DFT-LDA gives monoclinic CrRh2Te4(0 0 1) surface (C2/m) (d_slab = 5.9 Å) a magnetic moment of 0.33 μB per atom.
MACE-MPA-0+D3(BJ) (machine-learned potential) predicts that rhombohedral I2OTh (R3m) has a bulk modulus B_0 of 49 GPa.
r2SCAN meta-GGA predicts that the (010) surface of Mg8Au3Sn2 (Cmmm) (13.7 Å film) has a mean NN distance of 2.790 angstrom, a separation of the film's two opposite outermost atomic planes of 13.70 angstrom and a minimum interatomic distance of 2.688 angstrom.
r2SCAN meta-GGA predicts that the point defect Zn_Al in tetragonal AlPdPt2 (P4/mbm) (on 1 of 8 sublattice sites) has a substitutional energy of 1.30 eV.
r2SCAN meta-GGA predicts that the neutral point defect Fe_Pd (next to 3 Fe, 5 Ni and 4 Pd) in monoclinic FeNi3Pd4 (C2/m) (periodic cell with 32 atoms) has a D(E) averaged from about 0.4 eV below to about 0.4 eV above E_F of 0.894 states/eV per atom, a spin polarisation near the Fermi level of -65.62 %, a total spin magnetic moment of the cell of 30.1 μB and a largest atomic spin magnetic moment of 3.348 μB.
r2SCAN meta-GGA predicts that orthorhombic B2GeMn5 (Fmmm) has a length of lattice vector a of 7.983 angstrom, a unit-cell parameter b of 7.984 angstrom and a c-axis length of 10.76 angstrom.
r2SCAN meta-GGA gives the point defect Zn_Ge in orthorhombic CoGe2Ni5 (Pbam) (on 1 of 8 sublattice sites) a length of lattice vector a of 5.008 angstrom, a unit-cell parameter b of 10.04 angstrom, a c-axis length of 3.520 angstrom, a mean distance between the dopant and its 12 nearest neighbours of 2.507 angstrom and a relative change in mean atomic volume of 0.052 %.
r2SCAN meta-GGA predicts that Si substituting for O (next to 2 Mo and 1 Ni) in wolframite-type NiMoO4 (P2/c) (1 in 32) (remark: not the ground state) has a length of lattice vector a of 4.598 angstrom, a unit-cell parameter b of 5.688 angstrom, a c-axis length of 4.937 angstrom and a relative change in mean atomic volume of 2.592 %.
r2SCAN meta-GGA gives the point defect Ti_Zr in hexagonal S3Sc2Zr (P63/mmc) (on 1 of 6 sublattice sites) a length of lattice vector a of 3.591 angstrom, a c-axis length of 18.91 angstrom, a mean distance between the dopant and its 6 nearest neighbours of 2.577 angstrom and a relative change in mean atomic volume of -0.792 %.
rev-vdW-DF2 predicts that the point defect Si_Ge (5-fold site) in tetragonal Ge2Ni2Zr (P4/nmm) (on 1 of 16 sublattice sites) (remark: doubtful: it includes the strain energy of another functional's geometry) has a substitutional energy of -0.75 eV.
r²SCAN+D3(BJ)-ATM gives monoclinic Sb5Sc6Se (C2/m) a D(E) averaged from about 0.4 eV below to about 0.4 eV above E_F of 0.257 states/eV per atom.
HSE06 hybrid DFT gives the point defect C_N (next to 3 Mo and 3 Zr) in orthorhombic MoN2Zr (Pnma) (on 1 of 16 sublattice sites) a D(E) averaged from about 0.4 eV below to about 0.4 eV above E_F of 0.201 states/eV per atom.
r2SCAN meta-GGA predicts that the neutral point defect Cu_N in rhombohedral C2CuNZr4 (R-3m) (32-atom supercell, referenced to the pure elements) has a ΔE_f of 5.60 eV.
MACE-MPA-0 (machine-learned potential) gives hexagonal Ni3Ta (P63/mmc) a ΔE_f of -0.36 eV atom⁻¹.
HSE06 hybrid DFT predicts that the point defect Ge_In (next to 4 Sb) in orthorhombic ordered InP0.4As0.2Sb0.4 (F222) (on 1 of 15 sublattice sites) (remark: doubtful: it includes the strain energy of another functional's geometry) has a substitutional energy of 1.25 eV.
HSE06 hybrid DFT predicts that tetragonal HfIn3Sc2(1 1 0) surface (P4/mmm) (d_slab = 6.7 Å) has a WF of 3.94 eV.
HSE06 hybrid DFT predicts that the neutral point defect Ni_i in rhombohedral AgNiTe2 (R-3m) (periodic cell with 28 atoms) has a D(E) averaged from about 0.4 eV below to about 0.4 eV above E_F of 0.452 states/eV per atom.
r2SCAN meta-GGA gives triclinic Mo13V2(0 1 0) surface (P-1) (d_slab = 12.7 Å) a D(E) averaged from about 0.2 eV below to about 0.2 eV above E_F of 0.690 states/eV per atom.
r²SCAN+SOC predicts that hexagonal GePdPt (P63mc) has a D(E) averaged from about 0.4 eV below to about 0.4 eV above E_F of 0.321 states/eV per atom.
HSE06 hybrid DFT gives the neutral point defect V_Al (site 2 of 4) in trigonal Al8Hf3Sc (P3m1) (36-atom supercell, referenced to the pure elements) (remark: doubtful: it includes the strain energy of another functional's geometry) a ΔE_f of 2.17 eV.
HSE06 hybrid DFT gives orthorhombic Al2Au2SrY (Pmn21) a calculated band gap E_g of 0.00 eV.
DFT-LDA gives the neutral point defect V_S (site 2 of 3) in monoclinic ordered TiPtS1.5Se2.5 (Pm) (periodic cell with 24 atoms) a D(E) averaged from about 0.4 eV below to about 0.4 eV above E_F of 0.377 states/eV per atom.
HSE06 hybrid DFT predicts that orthorhombic Au2Nb (Cmmm) has a calculated band gap E_g of 0.00 eV.
r²SCAN+D3(BJ) gives a sheet of TaTe2 (R3m) (3 layers) a calculated band gap E_g of 0.00 eV. In the lab, bulk TaTe2 (C2/m) shows a band gap of 0 eV (metallic, no gap).